Simulation summary

DFT-r2SCAN gives Cs4Na4Tl4Bi3Sb (R3m) an E$_{form}$ of -0.40 eV atom⁻¹.
rev-vdW-DF2 predicts that Mg$_{2}$InBi (Pmmn, orthorhombic) (remark: doubtful: it includes the strain energy of another functional's geometry) has an E$_{form}$ of -0.09 eV atom⁻¹.
DFT-HSE06 predicts that InGaNSb (Pmn2$_{1}$, orthorhombic) (remark: doubtful: it includes the strain energy of another functional's geometry) has an E$_{form}$ of 0.09 eV atom⁻¹.
MS-B86bl gives TiTa$_{2}$Mo (Immm, orthorhombic) (remark: doubtful: it includes the strain energy of another functional's geometry) an E$_{form}$ of -0.07 eV atom⁻¹.
WC predicts that Y$_{3}$Pt$_{2}$AgIn$_{3}$ (P-62m, hexagonal) (remark: doubtful: it includes the strain energy of another functional's geometry) has an E$_{form}$ of -0.88 eV atom⁻¹.
r2SCAN+rVV10 gives Cs$_{2}$BaCd$_{2}$O$_{4}$ (C2/m, monoclinic) (remark: doubtful: it includes the strain energy of another functional's geometry) an E$_{form}$ of -1.67 eV atom⁻¹.
PET-OMAD-S (machine-learned potential) predicts that a nanosheet of PdTa$_{2}$Te$_{6}$ (C2/m, monoclinic) (1 monolayer) (remark: doubtful: it includes the strain energy of another functional's geometry) has an E$_{form}$ of -0.32 eV atom⁻¹.
DFT-r2SCAN predicts that NiAg$_{2}$Cu$_{4}$ (R3m, rhombohedral) has an E$_{form}$ of 0.15 eV atom⁻¹.
r2SCAN+rVV10 gives δ-SrSiO$_{3}$ an E$_{form}$ of -3.30 eV atom⁻¹. In the lab, SrSiO3 (C2/c) shows a formation enthalpy of -1633 kJ/mol, or -3.386 eV/atom (298 K, Kubaschewski's thermochemical tables).
DFT-HSE06 predicts that ordered Ba$_{0.25}$Sr$_{0.75}$PtTe (C2/m, monoclinic) has an E$_{form}$ of -1.29 eV atom⁻¹.
SCAN predicts that a nanosheet of SnInS$_{2}$Br (P2$_{1}$/m, monoclinic) (1 monolayer) (remark: doubtful: it includes the strain energy of another functional's geometry) has an E$_{form}$ of -0.67 eV atom⁻¹.
PET-MAD-S 1.6 (machine-learned potential) gives Mg$_{2}$Au$_{4}$AgAl (R-3m, rhombohedral) an E$_{form}$ of -0.44 eV atom⁻¹.
DFT-r2SCAN predicts that V$_{3}$CrPt$_{12}$ (Im-3m, cubic) has an E$_{form}$ of -0.49 eV atom⁻¹.
TM gives Hf3S2SeTe3 (P31m) (remark: doubtful: it includes the strain energy of another functional's geometry) an E$_{form}$ of -1.20 eV atom⁻¹.
DFT-HSE06 gives Ca$_{6}$TaO$_{8}$ (Fm-3m, cubic) an E$_{form}$ of -2.93 eV atom⁻¹.
DFT-PBEsol predicts that MgTiN2 (Pnma) has an E$_{form}$ of -1.43 eV atom⁻¹.
DFT-HSE06 predicts that PtNiCu$_{2}$ (I-4m2, tetragonal) (remark: doubtful: it includes the strain energy of another functional's geometry) has an E$_{form}$ of -0.03 eV atom⁻¹.
GAM predicts that η-Ti$_{4}$Cu$_{2}$O (remark: doubtful: it includes the strain energy of another functional's geometry) has an E$_{form}$ of -0.63 eV atom⁻¹.
PET-OMat-S (machine-learned potential) gives Pb$_{6}$STe$_{5}$ (P-3m1, trigonal) an E$_{form}$ of -0.42 eV atom⁻¹.
DFT (LDA) gives ordered ReS₀.₅Se₁.₅ (P-1) (remark: doubtful: it includes the strain energy of another functional's geometry) an E$_{form}$ of -0.50 eV atom⁻¹.
DFT-HSE06 gives Heusler YAg$_{2}$In (remark: doubtful: it includes the strain energy of another functional's geometry) an E$_{form}$ of -0.44 eV atom⁻¹.
MACE-MPA-0 (machine-learned potential) gives PtNi$_{2}$Te$_{3}$SeS$_{2}$ (P1, triclinic) (remark: doubtful: it includes the strain energy of another functional's geometry) an E$_{form}$ of -0.24 eV atom⁻¹.
DFT-HSE06 gives MoIrAl (Imma, orthorhombic) (remark: doubtful: it includes the strain energy of another functional's geometry) an E$_{form}$ of -0.40 eV atom⁻¹.
vdW-DF-cx gives BaMgAg (P4/nmm, tetragonal) (remark: doubtful: it includes the strain energy of another functional's geometry) an E$_{form}$ of -0.19 eV atom⁻¹.